Simulation summary

NaInSn6 [Fm-3m, cubic]; DFT-r2SCAN; heat of formation: 0.07 eV per atom
S-MgCuAl2, compare: elements; RPBE; RPBE equilibrium volume: 17.06 A^3/atom; E_form (GGA-RPBE): -0.180 eV per atom; vs lab value: volume 16.55 Å³/atom (diffraction), formation enthalpy -63.3 kJ/mol
Au2Zn2Sb [I4/mmm, tetragonal], wavelength: 633, thickness: 10; PBEsol, for the best-conducting or the mean polarisation; lowest plasmon energy ħω_p (highest-conductivity or averaged polarization): 12.02 eV
LiCu2TaTe4 [P-42m, tetragonal]; DFT-HSE06; theoretical bandgap energy: 1.73 eV